First-principles data

Crystal & Symmetry & Case & Functional & Result & lab value \\
\hline
HfFePtSi2 & I-4m2 & - & LDA & formation energy -0.79 eV per atom & - \\
IrRh6Cd & P4/mmm, No. 123 & same cell size and shape as IrRh6Zn & PBEsol & shear modulus (Hill average) 156.8 GPa; Young's modulus (Hill average) 405.0 GPa; elastic constant C11 487.6 GPa; elastic constant C12 245.1 GPa; elastic constant C13 247.6 GPa; elastic constant C33 461.2 GPa & - \\
Mo3RuIrPt & Amm2, No. 38 & under 8 GPa pressure & r²SCAN & longest distance from Pt to its first shell of neighbours 2.815 Å; change in volume -2.462 % & - \\
C5H12Cl2N2Pd & P2_12_12_1, No. 19 & under 4.5 GPa pressure & r2SCAN+rVV10 & volume 8.2 Å³ per atom & C5H12Cl2N2Pd (P212121) at ambient pressure: volume 10.13 Å³/atom (150 K, diffraction) \\